Simulation summary

Within r2SCAN, Zr3InC2 MAX phase is found to have a theoretical bandgap of 0.00 eV.

Within r2SCAN, Li2HgSiTe4 (I-42m) is found to have a theoretical bandgap of 1.16 eV.

MgAu2O4 (I41/amd) was studied in r²SCAN+U, where its theoretical bandgap equals 1.60 eV.

TlLaO3 (P21/m) was studied in HSE06, where its theoretical bandgap equals 2.66 eV.

Within HSEsol, ordered Hg0.75Zn0.25Te (P-43m) is found to have a theoretical bandgap of 0.45 eV.

Li4Pt3Zn2 (Cccm) was studied in r²SCAN+rVV10, where its theoretical bandgap equals 0.00 eV.

In experiments on RbCaF3 (Pm-3m), the band gap is 10.9 eV. orthorhombic RbCaF3 was studied in HSE06, where its theoretical bandgap equals 8.80 eV.

KZn4Sb3O12 (R3) was studied in HSE06, where its theoretical bandgap equals 3.75 eV.

Within HSE06, CuRh(SO4)2 (C2/m) is found to have a theoretical bandgap of 2.09 eV.

antiperovskite Mg3AsN (Pm-3m) was studied in HSEsol, where its theoretical bandgap equals 2.28 eV.

Sc3SeS2 (P-3m1) was studied in r2SCAN, where its theoretical bandgap equals 0.00 eV.

Lu3Sb5O12 (I-43m) was studied in DD-r²SCANH with spin-orbit coupling, where its theoretical bandgap equals 4.92 eV.

SrCe2N3 (P63/mmc) was studied in r2SCAN, where its theoretical bandgap equals 0.00 eV.

Within HSE06, CdInPSe (R3m) is found to have a theoretical bandgap of 1.36 eV.

Within HSE06, Ca3Se2S (Cc) is found to have a theoretical bandgap of 4.13 eV.

When CdS (P63mc) is measured, the band gap is 2.5 eV. Within HSE06, wurtzite CdS (P63mc) is found to have a theoretical bandgap of 2.18 eV.